DFT results

G0W0 with spin-orbit coupling gives SrLiAs in Pnma, No. 62 a calculated energy gap of 2.10 eV.
DFT (PBEsol) gives Ni3Co3C in P31m, No. 157 a calculated energy gap of 0.00 eV.
HSE06 hybrid DFT gives Lu2AlCr6N9 in R-3 a calculated energy gap of 2.55 eV.
r2SCAN meta-GGA gives Ti3RuIr in I4mm a calculated energy gap of 0.00 eV.
r²SCAN+rVV10 predicts that ZnGe2P2 in I4_1/amd, No. 141 has a calculated energy gap of 0.00 eV.
r²SCANh predicts that CdMn3S4 in P3m1 has a calculated energy gap of 3.06 eV.
r2SCAN meta-GGA predicts that InNiCu2 in R3m, No. 160 has a calculated energy gap of 0.00 eV.
r²SCAN+U predicts that AlFeCu2O5 in P-1, No. 2 has a calculated energy gap of 0.51 eV.
HSE06 hybrid DFT gives ordered CdTe0.5Se0.5 in Pna2_1, No. 33 a calculated energy gap of 1.56 eV.
r2SCAN meta-GGA predicts that Fe3MoSc2 in P6_3/mmc, No. 194 has a calculated energy gap of 0.00 eV.
HSE06 hybrid DFT predicts that VSCl in F-43m has a calculated energy gap of 1.83 eV.
r²SCANh gives CaMgTe2 in R-3m a calculated energy gap of 2.68 eV.
HSE06 hybrid DFT predicts that polar lithium osmate has a calculated energy gap of 1.67 eV.
HSE06 hybrid DFT predicts that Zn2PN3 in Cc, No. 9 has a calculated energy gap of 4.07 eV. In the lab, Zn2PN3 (Cmc21) shows a band gap of 4.2 eV (powder, N K-edge X-ray emission and absorption spectroscopy).
r2SCAN meta-GGA gives ScHf3N5 in P63/mmc a calculated energy gap of 1.46 eV.
HSE06 hybrid DFT gives Be19SiO2N10 in P6_3/mmc, No. 194 a calculated energy gap of 1.88 eV.
GW (G0W0 from r²SCAN) predicts that α-sodium aluminum fluoride has a calculated energy gap of 12.75 eV.
r²SCAN+rVV10 predicts that Cd4Hg8Ag2Pd4S3 in P-4m2, No. 115 has a calculated energy gap of 0.00 eV.
r2SCAN meta-GGA predicts that Ni4Si3B in Pm, No. 6 has a calculated energy gap of 0.00 eV.
HSE06 hybrid DFT predicts that K3NaAg4N4O12F4 in Pm, No. 6 has a calculated energy gap of 3.49 eV.
HSE06+D3 predicts that PdTe7O15 in P1 has a calculated energy gap of 2.24 eV.
r²SCAN+U predicts that ZrRhGaO5 in Pbam, No. 55 has a calculated energy gap of 1.94 eV.
r2SCAN meta-GGA predicts that WTi7N8 in Fm-3m, No. 225 has a calculated energy gap of 0.00 eV.
r²SCAN+U gives Mg7NiMn6O14 in R-3 a calculated energy gap of 2.68 eV.